Calculated properties

Calculations on tetragonal Au2Pd (space group I4_1/amd) with DFT (r2SCAN) yield an atomic volume of 17 Å3/atom.
With DFT (r2SCAN), we obtain for Hg6Nb6O19Se2 (space group I41/amd) an atomic volume of 14 Å3/atom.
Calculations on rhombohedral Tl2SrSe2O8 (space group R-3m) with DFT (r2SCAN) yield an atomic volume of 16 Å3/atom.
With DFT (r2SCAN), we obtain for tetragonal PtBa4S3 (space group P4/mmm) an atomic volume of 33 Å3/atom.
Calculations on orthorhombic Ir15Mo3Li2 (space group Cmmm) with DFT (r2SCAN) yield an atomic volume of 14 Å3/atom.
Calculations on orthorhombic HfOBr2 (space group Immm) with r2SCAN+rVV10 yield an atomic volume of 24 Å3/atom.
Calculations on cubic Ga4W (space group Im-3m) with DFT (r2SCAN) yield an atomic volume of 20 Å3/atom.
Calculations on hexagonal LaI2F (space group P6_3/mmc) with r2SCAN+D4 yield an atomic volume of 32 Å3/atom.
Calculations on trigonal CaNaSbTe3 (space group P3m1) with DFT (r2SCAN) yield an atomic volume of 32 Å3/atom.
Calculations on antiperovskite SnCo3N with DFT (r2SCAN) yield an atomic volume of 11 Å3/atom.
With DFT (r2SCAN), we obtain for monoclinic HgWO4 (mercuric tungstate) (space group P2/c) an atomic volume of 13 Å3/atom. As measured, HgWO4 (C2/c) has a volume of 13.47 Å³/atom (295 K, diffraction).
With rev-vdW-DF2, we obtain for trigonal LiB3N3I (space group P3) an atomic volume of 15 Å3/atom.